DFT results

Within PET-OMat-S (machine-learned potential), Na2KPS4 (I-42m) is found to have an atomic volume of 25.8 A^3/atom.

LiRuF6 (R-3) was studied in HSE06, where its atomic volume equals 13.8 A^3/atom.

In4Ge2TeS (I-4) was studied in MACE-MPA-0 (machine-learned potential), where its atomic volume equals 30.9 A^3/atom.

RuSn2 (I4/mcm) was studied in r²SCAN, where its atomic volume equals 19.6 A^3/atom. Experimentally, it has a volume of 19.37 Å³/atom (diffraction).

Within WC, LiNi2Si (Fm-3m) is found to have an atomic volume of 10.3 A^3/atom.

Within SG4, NbCo4Al (F-43m) (-0.75% [001] uniaxial strain) is found to have an atomic volume of 11.7 A^3/atom.

Hf3VN (Pm-3m) was studied in PBEsol, where its atomic volume equals 16.5 A^3/atom.

SnSi3 (Cmcm) was studied in PBEsol, where its atomic volume equals 23.2 A^3/atom.

ordered BeSiP1.5Sb0.5 (C2) was studied in PET-OMat-S (machine-learned potential), where its atomic volume equals 18.6 A^3/atom.

Within PET-MAD-S 1.6 (machine-learned potential), Pb5C4Ge (I-4) is found to have an atomic volume of 21.1 A^3/atom.

Within PBEsol, ordered Al0.5Ga0.5N (P3m1) (4/4 SL) is found to have an atomic volume of 10.9 A^3/atom.

Within LDA, ordered In0.5Al0.5P0.5As0.5 (Cm) is found to have an atomic volume of 23.5 A^3/atom.

ordered Zn0.5Hg0.5SnAs2 (I-4) was studied in mBEEF, where its atomic volume equals 26.9 A^3/atom.

HgBe2S2Te (P3m1) was studied in PET-MAD-S 1.6 (machine-learned potential), where its atomic volume equals 20.2 A^3/atom.

CdIr2Ge2 (I4/mmm) was studied in LDA, where its atomic volume equals 16.9 A^3/atom.

LaYPd2 (P4/mmm) was studied in r²SCAN, where its atomic volume equals 23.0 A^3/atom.